Calculated properties

Task: estimate the SevenNet-l3i5 (machine-learned potential) result for ordered Sn0.5Si0.5O2 (#166).
Answer: volume 22.8 Å3/atom

Task: estimate the GGA-PBE result for In5Sb4As (Imm2).
Answer: volume 35.1 Å3/atom

Q: What does LDA give for zinc-blende HgSe (F-43m) (+1.2% biaxial strain in the (111) plane)?
A: The volume is 28.5 Å3/atom.
When unstrained HgSe (F-43m) is measured, the volume is 28.07 Å³/atom (diffraction).

Q: What does SevenNet-0 (machine-learned potential) give for ordered Si0.5Ge0.5 (#6) (+1.6% uniaxial strain along [010])?
A: The volume is 22.2 Å3/atom.

Q: What does MACE-MPA-0+D3(BJ) (machine-learned potential) give for GeCSi2O8 (P3)?
A: The volume is 14.0 Å3/atom.

Q: What does GGA-PBEsol give for Sr2SnTiO6 (#123)?
A: The volume is 12.6 Å3/atom.

Q: What does EAM (force field) give for CoCuAl (#6)?
A: The volume is 13.5 Å3/atom.

Task: estimate the r²SCAN result for Ti3Ag (#223).
Answer: volume 16.8 Å3/atom
In the lab, Ti3Ag (P4/mmm) shows a volume of 17.31 Å³/atom (diffraction).

Q: What does CHGNet 0.3.0 (machine-learned potential) give for La2NiO4 (#139)?
A: The volume is 14.5 Å3/atom.
Experiment gives it a volume of 13.61 Å³/atom (diffraction).

Q: What does GGA-PBEsol give for InGaO3 (#8) (+2% uniaxial strain along [010])?
A: The volume is 12.1 Å3/atom.
Experiment gives unstrained InGaO3 (P63/mmc) a volume of 11.42 Å³/atom (diffraction).

Q: What does rev-vdW-DF2 give for Sb2STe2 (Cm) (at 3 GPa)?
A: The volume is 27.6 Å3/atom.

Task: estimate the PBE+U result for SrCrNiO4 (Pmmn).
Answer: volume 12.8 Å3/atom